First-principles data

- Na₄H₃F (No. 221), [110] axis strained uniaxially by +0.5%: DFT (PBEsol) CBM effective mass 0.46 m_e
- SrPbSn2O6 (Pmm2): r2SCAN meta-GGA CBM effective mass 0.25 m_e
- PbBi (No. 12): PET-OMAD-S (machine-learned potential) (remark: doubtful: it relaxed to a cell whose proportions differ from the given one's by over 8%) V/N 33 Å³ per atom
- Au2In3Sn (R-3m), R-3m order with 50% unlike pairs: PET-OMAD-S (machine-learned potential) formation energy per atom -0.2 eV/atom
- ordered HgS₀.₂Se₀.₈ (No. 160): DFT (PBEsol) a-axis lattice constant 4.308 Å, length of lattice vector c 52.81 Å, crystallographic density Dx 7.927 g/cm3, mean NN distance 2.626 Å
- PbC₃ (No. 115), same cell size and shape as GeC₃: DFT (PBE) mean NN distance 1.695 Å, ⟨dNN⟩ (Pb site, 4-fold coordination) 2.044 Å
- ordered Sn₀.₂Si₀.₈C (No. 156): DFT (PBE) V/N 12 Å³ per atom
- Cd₃MnTe₄ (No. 25), biaxial ε∥ = +3%, (001) plane: DFT-LDA net magnetization 0.0 μB per atom
- trimanganese tetraoxide (No. 43), [001] axis strained uniaxially by -2.4%: PET-OMat-S (machine-learned potential) (remark: doubtful) energy difference ΔE with respect to the unstrained lattice 1.464 meV per atom, uniaxial stress (+ tensile, − compressive) -1.437 GPa
- SnZnTe₂ (No. 166): DFT (PBEsol) formation energy per atom -0.2 eV/atom
- ordered GaTe₀.₅Se₀.₅ (No. 186): PET-MAD-S 1.6+D3(BJ) (machine-learned potential) V/N 27 Å³ per atom
- 4H-Ge (P63/mmc), +1.2% biaxial strain in the (0001) plane: GFN1-xTB (tight binding) energy difference ΔE with respect to the unstrained lattice 3.001 meV per atom, mean biaxial stress (tension positive) 1.573 GPa
- Co₂HfSi₂ (No. 139), [001] axis strained uniaxially by +2.4%: PET-OMAD-S (machine-learned potential) (remark: without LO-TO splitting) highest-frequency Γ mode without LO–TO splitting 504 cm⁻¹
- PbCl2-type strontium fluoride: PET-MAD-S 1.6+D3(BJ) (machine-learned potential) V/N 15 Å³ per atom [measured: SrF2 (Fm-3m): volume 16.26 Å³/atom (diffraction)]
- NaLaZn₂Cd₂P₄ (No. 6), uniaxially strained by +3% along [010], zero transverse strain: DFT (PBEsol) computed lowest direct bandgap 0.597 eV
- K2CdSiSe4 (I-4): DFT-LDA computed lowest direct bandgap 1.764 eV
- BaTiIr₆Si₄ (No. 191): r2SCAN meta-GGA computed electronic band gap 0.0 eV
- Pd2NiSn (Pmmn), on the lattice of Ag2NiSn: TPSS (remark: doubtful) density of states N(E) averaged over approximately EF ± 0.2 eV 0.578 states/eV per atom
- FeCoNi₂ (No. 51): MACE-MPA-0 (machine-learned potential) formation energy per atom -0.1 eV/atom
- indium monoselenide, nanosheet: r2SCAN meta-GGA lowest q = 0 optical phonon frequency ν_opt (minus sign if imaginary) 66.19 cm⁻¹
- Zn2Al2O5 (P63/mmc), at 8 GPa: DFT (PBEsol) volume change -3.878 %
- In₂GaTe₃ (No. 164): revPBE (remark: doubtful) density of states N(E) averaged over approximately EF ± 0.2 eV 0.436 states/eV per atom
- NaAlSi (No. 129), biaxial ε∥ = -0.5%, (110) plane: PET-OMat-S (machine-learned potential) (remark: without LO-TO splitting) highest-frequency Γ mode without LO–TO splitting 376 cm⁻¹
- BaAlBO₃F₂ (No. 190), [0001] axis strained uniaxially by -1.5%: WC CBM effective mass 0.45 m_e